Simulation summary

| compound | space group | case | experimental value | theory | remark | result |
|---|---|---|---|---|---|---|
| ordered Mg₀.₄Zn₀.₆O | Cm | uniaxial strain ε = +0.5% along [100] | Mg0.4Zn0.6O (alloy, wurtzite, P63mc): optical gap = 4.35 eV (film, 298 K, direct-gap plot, excitonic edge, barrier layer, optical transmittance) | HSE06@PBE | - | calculated minimum vertical band gap 3.469 eV |
| Al₆Ga₂P₇N | Cm | sheared by +4.5% between the [001] and [010] axes | - | PBE+D3 | doubtful: it includes the strain energy of another functional's geometry | strain energy Es 4.970 meV atom⁻¹ |
| In₂GaSb₂Bi | Imm2 | - | - | PBEsol | - | length of lattice vector a 4.569 angstrom; cell length b 4.592 angstrom; cell parameter along the c axis 19.25 angstrom; ρ 6.181 g/cm^3; mean nearest-neighbour distance 2.767 angstrom; d_min(Ga–first shell) 2.702 angstrom |
| Ge₂CO₆ | C222 | - | - | MACE-MPA-0 (machine-learned potential) | - | average volume per atom 13.4 A^3/atom |
| TiNbS₄ | Cmmm | - | - | MACE-MPA-0 (machine-learned potential) | without LO-TO splitting | highest phonon wavenumber at q = 0 (without LO–TO splitting) 361 cm⁻¹ |
| CrN | I4/mmm | +1% biaxial strain in the (001) plane | unstrained CrN (orthorhombic antiferromagnetic, Pnma): ordered moment = 2.36 μB (for Cr, neutron diffraction) | LDA | - | largest on-site spin moment 2.078 μB |
| CdCl₂ | Pnnm | - | CdCl2 (C19, R-3m): formation enthalpy = -391.5 kJ/mol (298.15 K) | r2SCAN | - | formation energy -1.33 eV atom⁻¹ |
| MgHgS2 | R3m | -1.2% biaxial strain in the (0001) plane | - | PET-OMAD-S (machine-learned potential) | - | average volume per atom 23.5 A^3/atom |